When aluminium nitride (space group R3̄c) is calculated with DFT (r2SCAN), the bulk modulus K is 93 GPa. In the lab, AlN (wurtzite, P63mc) shows a bulk modulus of 208 GPa (powder, high-pressure XRD). We ran r²SCAN+rVV10 on SnRb₂Cl₂F₂ (space group Pnma) and found that its theoretical lowest direct bandgap is 4.24 eV. When In₂Pt₃S₂ (space group R3̄m) is calculated with DFT (r2SCAN), the spin polarization P of the electric current (P < 0 for minority spin) is 0.00 %, the smallest principal value of the plasma frequency tensor is 1.50 eV, the highest Drude plasma frequency along any direction is 1.85 eV, the ρ_0λ is 59.1 10⁻¹⁶ Ω m², the product of bulk resistivity and mean free path along the most favourable axis is 52.5 10⁻¹⁶ Ω m² and the resistivity–mean free path product along the least favorable axis is 79.1 10⁻¹⁶ Ω m². When NaBaTiNbO6 (space group R3m) is calculated with hybrid DFT (HSE06), the theoretical lowest direct bandgap is 3.83 eV, the theoretical E_g^SOC is 3.81 eV, the ρ is 5.23 g cm⁻³ and the energy above the convex hull of competing phases is 22 meV/atom.